{"compound": "BGaP₂", "space_group": "P-4m2", "system": "at 8 GPa", "method": "PBEsol", "remark": "doubtful: the gap is so narrow that the bands may be crossed or inverted", "calculated VBM–CBM gap [eV]": 0.03}
{"compound": "LaNiSb", "space_group": "F-43m", "system": "on the lattice of LuNiSb", "method": "LDA (VWN)", "maximum local spin moment [μB]": 0.000}
{"compound": "ordered Sr₀.₅Ca₀.₅O", "space_group": "P4/mmm", "method": "LDA", "volume per atom [Å³ per atom]": 14.9}
{"compound": "CdI2-type S₂Si", "system": "+3% biaxial strain in the (0001) plane", "method": "MACE-MPA-0+D3(BJ) (machine-learned potential)", "volume per atom [Å³ per atom]": 19.0, "expt.": "unstrained S2Si (I-42d): volume = 21.34 Å³/atom (diffraction)"}
{"compound": "CuO₃Se", "space_group": "P-1", "system": "at 4 GPa", "method": "r²SCAN+D3(BJ)", "remark": "not the ground state", "maximum local spin moment [μB]": 0.674, "expt.": "CuO3Se (P21/c): ordered moment = 0.73 μB (for Cu, the larger of two copper sites' moments, at 1.5 K, by neutron diffraction, on a powder and a single crystal)"}
{"compound": "C₅Si₃Ta₂", "space_group": "P3m1", "method": "MS-B86bl", "volume per atom [Å³ per atom]": 12.0}
{"compound": "H₆IrNaSr", "space_group": "F-43m", "method": "r2SCAN", "remark": "without LO-TO splitting", "highest phonon wavenumber at q = 0 (without LO–TO splitting) [cm-1]": 2067}
{"compound": "NNbTi", "space_group": "P31m", "method": "PBEsol", "remark": "doubtful", "ρ(300 K) [μΩ·cm]": 62.5}